Computed values

* LiScO2 (#141): GW (G0W0 from r²SCAN) calculated minimum vertical band gap 6.390 eV
* Ca3Tl3SeS2Cl3 (#8), under uniaxial strain of +2% in the [100] direction: HSE06 calculated VBM–CBM gap 3.2 eV
* Zr2ZnAl3 (R-3m): PBEsol intrinsic resistivity at 300 K 24 uOhm cm
* Ag2CdGeS3Se (Cm): LDA formation energy per atom -0.4 eV atom⁻¹
* Mg5ZnO6 (#38): BLYP+D3(BJ) average volume per atom 11 Å³/atom
* wurtzite ZnTe, biaxially strained by +1% in the (11-20) plane: r2SCAN calculated VBM–CBM gap 1.7 eV [experiment: ZnTe (P63mc): band gap 2.3 eV (nanostructure, micro-photoluminescence of single nanowires at room temperature)]
* PbSiO4 (P2/c): BEEF-vdW calculated minimum vertical band gap 0.511 eV
* HgBi2F8 (#12): SevenNet-l3i5 (machine-learned potential) VRH shear modulus G 15.15 GPa, Young's modulus (Voigt–Reuss–Hill average) 35.69 GPa, Voigt-Reuss-Hill Poisson ratio ν_VRH 0.178, polycrystalline P-wave velocity 2.345 km s⁻¹, polycrystalline transverse sound velocity 1.468 km s⁻¹, θD from elastic constants 188.9 K
* NaCdI3 (#12), lattice parameters set to AgCdI3 values: HSE06+D3(BJ) (remark: without LO-TO splitting) highest phonon wavenumber at q = 0 (without LO–TO splitting) 243 cm-1
* PdNiF6 (R-3), +1.5% shear strain between [0001] and [11-20]: PBEsol+DMFT calculated VBM–CBM gap 2.7 eV
* ordered Mg0.8Zn0.2Se (#87): r²SCAN+D3(BJ) (remark: doubtful) mh* (harmonic average over directions) 0.588 m₀
* CrB-type YGe (#63), biaxially strained by +1.6% in the (001) plane: PET-OMAD-S (machine-learned potential) strain-induced change in total energy 5.347 meV atom⁻¹, average in-plane stress (tensile positive) 2.420 GPa
* BaZnOS (#156): optPBE-vdW average volume per atom 22 Å³/atom [experiment: BaZnOS (Cmcm): volume 19.47 Å³/atom (240 K, diffraction)]
* YCo2Zn (#160): r2SCAN total magnetic moment per atom 0.7 μB/atom
* BeZnSe2 (#31): PBEsol+D3(BJ) calculated VBM–CBM gap 2.2 eV
* ordered In0.25Ga0.75P0.75Sb0.25 (#160): PBEsol formation energy per atom -0.2 eV atom⁻¹